Simulation summary

## MoTi<sub>2</sub>Al in Fm-3m, cubic
GGA-PBEsol results
calculated E<sub>gap</sub>: 0.00 eV

## InGaPAs in R3m, rhombohedral, biaxially strained by +2% in the (0001) plane
GGA-PBE results
atomic volume: 25.9 Å³/atom

## MnFePd3Co3 in P2/m, +4.5% biaxial strain in the (010) plane
GGA-PBEsol results
total magnetic moment per atom: 1.58 μ_B/atom

## Na<sub>3</sub>WN<sub>3</sub> in Cc, monoclinic, biaxially strained by +1.5% in the (010) plane
GGA-PBEsol results
average electron effective mass: 0.75 mₑ

## niccolite (NiAs)
GGA-PBEsol results
density of states N(E) averaged over approximately E<sub>F</sub> ± 0.2 eV: 0.560 states/eV per atom

## ZrTi<sub>5</sub>N<sub>6</sub> in C2/m, monoclinic, +1.5% uniaxial deformation along [100], cell otherwise fixed
GGA-PBEsol results
density of states N(E) averaged over approximately E<sub>F</sub> ± 0.4 eV: 0.417 states/eV per atom
energy difference ΔE with respect to the unstrained lattice: 3.358 meV atom⁻¹
stress along the uniaxial loading direction (positive for tension): 7.497 GPa

## FeCo<sub>2</sub>Pd in Pmmm, orthorhombic
PET-OMat-S (machine-learned potential) results
E<sub>form</sub>: 0.05 eV atom⁻¹

## In<sub>2</sub>GaAlN<sub>4</sub> in Cm, monoclinic
GGA-PBE results
wavenumber of the lowest-lying optical phonon at the Brillouin zone centre (negative if imaginary): 92.08 1/cm

## Zn<sub>3</sub>In<sub>2</sub>S<sub>6</sub> in P3m1, trigonal, biaxially strained by +1.2% in the (0001) plane
r²SCAN+D4 results
atomic volume: 21.6 Å³/atom
observed: unstrained Zn3In2S6 (P3m1): volume 22.29 Å³/atom (diffraction)

## ScBiSe2Te in R3m
PBE+D3(BJ) results
E<sub>form</sub>: -0.96 eV atom⁻¹

## ZnTiBr<sub>6</sub> in R-3, rhombohedral
DFT-LDA results
E<sub>form</sub>: -1.35 eV atom⁻¹

## L10 NiFe, biaxially strained by -0.75% in the (001) plane
EAM (force field) results
energy difference ΔE with respect to the unstrained lattice: 0.507 meV atom⁻¹
average in-plane stress (σ<sub>xx</sub> + σ<sub>yy</sub>)/2 (tensile > 0): -0.985 GPa

## PtNi<sub>3</sub>Ge<sub>4</sub> in P2<sub>1</sub>/m, monoclinic
MACE-MPA-0 (machine-learned potential) results
E<sub>form</sub>: -0.34 eV atom⁻¹

## H<sub>2</sub>O in I4<sub>1</sub>/amd, tetragonal
HSE06@PBE results
calculated E<sub>gap</sub>: 7.54 eV
observed: H2O (ice, P63/mmc): optical gap 7.4 eV (ultraviolet absorption edge)

## monoclinic CsHSO4
GGA-PBEsol results
atomic volume: 16.2 Å³/atom
observed: volume 16.31 Å³/atom (diffraction)

## Na<sub>2</sub>CoFeO<sub>4</sub> in P-3m1, trigonal
GGA-PBEsol results
remark: doubtful: it includes the strain energy of another functional's geometry
E<sub>form</sub>: -1.51 eV atom⁻¹

## CoCuSi<sub>4</sub> in R-3m, rhombohedral, (0001) biaxial strain, ε<sub>∥</sub> = +4.5%, ε<sub>⊥</sub> = 0
GGA-PBEsol results
avg. NN distance r<sub>NN</sub>: 2.370 angstrom
shortest Si–neighbor distance in the first coordination shell: 2.306 angstrom
maximum first-shell Si–neighbour separation r<sub>max</sub>: 2.849 angstrom

## HfTi<sub>2</sub>V<sub>2</sub>N<sub>5</sub> in R3m, rhombohedral
rev-vdW-DF2 results
density of states N(E) averaged over approximately E<sub>F</sub> ± 0.2 eV: 0.593 states/eV per atom

## Ti<sub>7</sub>IrSi<sub>8</sub> in Pm, monoclinic, biaxially strained by -1% in the (001) plane
GGA-PBEsol results
atomic volume: 14.2 Å³/atom

## InAlO<sub>3</sub> in R3m, rhombohedral, at the lattice parameters of GaAlO<sub>3</sub>
SevenNet-0 (machine-learned potential) results
Voigt–Reuss–Hill shear modulus: 74.84 GPa
isotropic Young's modulus in the Voigt–Reuss–Hill (VRH) scheme: 207.6 GPa
elastic stiffness coefficient c<sub>11</sub>: 381.2 GPa
elastic stiffness coefficient c<sub>12</sub>: 286.8 GPa
elastic stiffness coefficient c<sub>13</sub>: 234.2 GPa
elastic stiffness coefficient c<sub>33</sub>: 484.0 GPa

## YScO<sub>3</sub> in Pm-3m, cubic
GGA-PBE results
crystal density: 4.655 g cm⁻³
avg. NN distance r<sub>NN</sub>: 2.175 angstrom
lattice parameter a: 4.018 angstrom
smallest separation between any scandium atom and another atom: 2.009 angstrom
observed: YScO3 (perovskite, Pnma): density 4.931 g/cm³ (from unit-cell volume)

## Si<sub>2</sub>CGe in I-42d, tetragonal, (001) biaxial strain, ε<sub>∥</sub> = +2%, ε<sub>⊥</sub> = 0
GFN1-xTB (tight binding) results
calculated minimum direct band gap: 0.826 eV

## CrC in Fm-3m, cubic
DFT-LDA results
density of states N(E) averaged over approximately E<sub>F</sub> ± 0.2 eV: 1.012 states/eV per atom
average Fermi velocity: 3.294 10⁵ m/s

## ScGaB<sub>2</sub>N<sub>4</sub> in Amm2, orthorhombic, -0.5% strain applied along the [010] axis
WC results
calculated E<sub>gap</sub>: 1.91 eV

## Co<sub>2</sub>Ni<sub>2</sub>GeSi<sub>3</sub> in Pm, monoclinic
GFN1-xTB (tight binding) results
Voigt–Reuss–Hill shear modulus: 50.20 GPa
isotropic Young's modulus in the Voigt–Reuss–Hill (VRH) scheme: 132.9 GPa

## TlGaBi<sub>2</sub> in P4/mmm, tetragonal, biaxially strained by +2% in the (001) plane
GGA-PBEsol results
average in-plane stress (σ<sub>xx</sub> + σ<sub>yy</sub>)/2 (tensile > 0): 1.147 GPa

## ordered GaAs<sub>0.5</sub>Sb<sub>0.5</sub> in Pmc2<sub>1</sub>, orthorhombic
GGA-PBEsol results
calculated E<sub>gap</sub>: 0.00 eV
observed: GaAs0.5Sb0.5 (alloy, F-43m): band gap 0.81 eV

## MnFeAl<sub>2</sub> in P4/mmm, tetragonal, -1.5% uniaxial deformation along [100], cell otherwise fixed
optB86b-vdW results
total magnetic moment per atom: 0.60 μ_B/atom
observed: unstrained MnFeAl2 (alloy, Pm-3m): saturation moment per atom 0.4725 μB (5 K, vibrating sample magnetometry)

## ZnSnF6 in Pm, +1% biaxial strain in the (100) plane
PBE+D3(BJ) results
energy difference ΔE with respect to the unstrained lattice: 0.731 meV atom⁻¹
average in-plane stress (σ<sub>xx</sub> + σ<sub>yy</sub>)/2 (tensile > 0): 0.847 GPa

## InBNP in P3m1
r²SCAN results
Voigt–Reuss–Hill shear modulus: 80.40 GPa
isotropic Young's modulus in the Voigt–Reuss–Hill (VRH) scheme: 201.9 GPa
elastic stiffness coefficient c<sub>11</sub>: 256.5 GPa
elastic stiffness coefficient c<sub>12</sub>: 69.12 GPa
elastic stiffness coefficient c<sub>13</sub>: 54.97 GPa
elastic stiffness coefficient c<sub>33</sub>: 381.9 GPa

## MoS<sub>2</sub>, 2D slab
r²SCAN results
work function Φ: 5.98 eV

## CdAs in Fm-3m, cubic
PET-MAD-S 1.6 (machine-learned potential) results
energy difference ΔE with respect to the Pbca phase: 235.7 meV atom⁻¹